First-principles data

Q: What does AM05 give for KEuGeS4 (space group P21, no. 4)?
A: The μ_spin(Eu) is 6.36 Bohr magnetons.

Q: What does B3LYP give for demicheleite-(Br) (bismuth sulfide bromide) (remark: it relaxed far from the starting structure)?
A: The calculated electronic band gap is 2.98 eV.
Measurements on BiSBr (Pnma) find an optical gap of 1.96 eV (optical absorption).

Task: estimate the PBE0 result for spessartine (Mn3Al2Si3O12).
Answer: formation energy -2.73 eV atom⁻¹
Experimentally, it has a formation enthalpy of -5693.6 kJ/mol (spessartine, 298 K).

Q: What does PBE give for orthorhombic gadolinium aluminate?
A: The formation energy is -3.25 eV atom⁻¹.
When GdAlO3 (Pnma) is measured, the formation enthalpy is -1785 kJ/mol (perovskite, 298 K).

Task: estimate the HSE06 result for wurtz-kesterite Li2ZnSnSe4 (at the r2SCAN geometry).
Answer: calculated electronic band gap 2.56 eV
In experiments on Li2ZnSnSe4 (Pc), the band gap is 2.0 eV (monoclinic).

Q: What does LAK give for perovskite gadolinium scandate?
A: The V/N is 12.8 Å^3/atom.
In experiments on it, the volume is 12.47 Å³/atom (diffraction).

Q: What does rev-vdW-DF2 give for LuMnO3 (space group P63cm)?
A: The formation energy is -2.81 eV atom⁻¹.

Task: estimate the B3LYP result for TiRh (space group P4/mmm, no. 123) (remark: in its own antiferromagnetic order).
Answer: magnetic moment per atom 0.00 μB per atom

Q: What does r2SCANh give for calcium tantalum oxynitride (space group Pmc21, no. 26)?
A: The calculated lowest direct bandgap is 2.73 eV.
In experiments on CaTaO2N (perovskite, Pnma), the band gap is 2.4 eV.

Q: What does HSE06+D3 give for fcc metallic lead?
A: The V/N is 28.7 Å^3/atom.
When Pb (Fm-3m) is measured, the volume is 30.33 Å³/atom (diffraction).

Task: estimate the PBE0 result for chalcopyrite CuGaS2 (space group I-42d).
Answer: static dielectric constant 8.6
Experiment gives it a static permittivity of 7.6.

Q: What does vdW-DF-cx give for alpha-SrSiO3 (space group C2/c)?
A: The V/N is 14.9 Å^3/atom.
Experimentally, it has a volume of 14.87 Å³/atom (293 K, diffraction).

Task: estimate the AM05 result for Ta5Ge3 (space group I4/mcm, no. 140).
Answer: V/N 16.2 Å^3/atom

Q: What does r2SCAN-L give for KAg2SbS3 (space group P-1, no. 2)?
A: The calculated electronic band gap is 1.91 eV.

Task: estimate the vdW-DF3-opt2 result for orthorhombic antimony(III) selenide.
Answer: longitudinal wave velocity vl 2.86 km/s, shear wave velocity 1.55 km/s and Debye temperature (ΘD) 166 K
Experiment gives it a Debye temperature of 240 K (orthorhombic).

Q: What does PBE give for rubidium tetrachloroaurate (space group C2/c, no. 15)?
A: The lattice constant a is 12.718 Å, the length of lattice vector b is 6.071 Å, the unit-cell parameter c is 10.412 Å and the unit-cell angle β is 102.04 degrees.
As measured, it has b = 5.902 Å (crystal structure determination, on the paper's own axes).

Q: What does r2SCAN+rVV10 give for iron phosphorus trisulfide (space group C2/m, no. 12)?
A: The cohesive energy is 3.96 eV atom⁻¹.

Task: estimate the HSE06, corrected for spin-orbit coupling result for Ba2BiInSe5 (space group Cmc21, no. 36).
Answer: formation energy -1.34 eV atom⁻¹

Q: What does r²SCAN give for CsPbI2Br (space group Pnma)?
A: The formation energy is -1.29 eV atom⁻¹.

Q: What does AM05 give for rocksalt rubidium iodide (space group Fm-3m, no. 225)?
A: The transverse optical phonon frequency at the Γ point is 62.7 cm⁻¹.
As measured, RbI (Fm-3m) has a zone-centre TO phonon of 74.75 cm⁻¹ (300 K).

Task: estimate the HSEsol result for RbAuI3 (space group C2/m).
Answer: calculated lowest direct bandgap 1.39 eV

Q: What does r2SCAN+D3 give for diiron arsenide (space group P4/nmm, no. 129)?
A: The μ_spin(Fe) is 2.90 Bohr magnetons.
In experiments on it, the ordered moment is 2.05 μB (Cu2Sb type, for Fe, site M(II)).

Q: What does revTPSS give for α-scandium?
A: The shear modulus of a randomly oriented polycrystal is 33.8 GPa, the polycrystalline Young's modulus E is 84.6 GPa, the isotropic Poisson's ratio is 0.253, the c11 is 107 GPa, the c12 is 40.5 GPa and the c13 is 28.5 GPa.
Measurements on Sc (P63/mmc) find a shear modulus of 29.1 GPa (CRC handbook value), a Young's modulus of 74 GPa, a Poisson's ratio of 0.279 (polycrystal, 295 K), a C11 of 99.3 GPa (295 K, measured values compiled by Hearmon), a C12 of 45.7 GPa (hcp, single crystal, 298 K) and a C13 of 29.4 GPa (295 K, measured values compiled by Hearmon).

Q: What does rev-vdW-DF2 give for Heusler Ni2HfGa?
A: The V/N is 13.8 Å^3/atom.
In experiments on it, the volume is 13.81 Å³/atom (diffraction).

Task: estimate the LDA result for rocksalt yttrium monosulfide (space group Fm-3m, no. 225).
Answer: V/N 19.9 Å^3/atom
Measurements on YS (Fm-3m) find a volume of 20.65 Å³/atom (diffraction).

Task: estimate the SCAN result for rock-salt SrTe (space group Fm-3m).
Answer: shear modulus of a randomly oriented polycrystal 23.4 GPa, polycrystalline Young's modulus E 58.1 GPa, isotropic Poisson's ratio 0.241, c11 88.2 GPa, c12 11.9 GPa and c13 11.9 GPa

Task: estimate the G₀W₀@HSE06 result for rocksalt rubidium bromide (space group Fm-3m, no. 225) (geometry from r2SCAN plus rVV10 nonlocal correlation).
Answer: calculated electronic band gap 7.64 eV
In the lab, RbBr (Fm-3m) shows an optical gap of 6.6 eV (lowest absorption peak).

Q: What does HSEsol give for Li2Pd3B (space group P4332, no. 212)?
A: The lattice constant a is 6.715 Å.
Experiment gives it a = 6.7 Å (polycrystal, electron diffraction).

Task: estimate the HSEsol result for VAu2 (space group Cmcm).
Answer: formation energy -0.27 eV atom⁻¹

Task: estimate the PBE0 result for scheelite-type calcium tungsten oxide (at the r2SCAN geometry).
Answer: calculated lowest direct bandgap 6.48 eV

Task: estimate the vdW-DF-cx result for rhodium silicide (space group P21/c, no. 14).
Answer: lattice constant a 4.586 Å, length of lattice vector b 4.582 Å, unit-cell parameter c 5.551 Å and unit-cell angle β 115.95 degrees
As measured, it has a = 4.589, b = 4.573, c = 5.524 Å (powder, on the paper's own axes).

Q: What does r2SCAN0 give for spinel zinc thiochromite (space group Fd-3m, no. 227)?
A: The c33 is 151 GPa, the c44 is 60.4 GPa and the c66 is 60.4 GPa.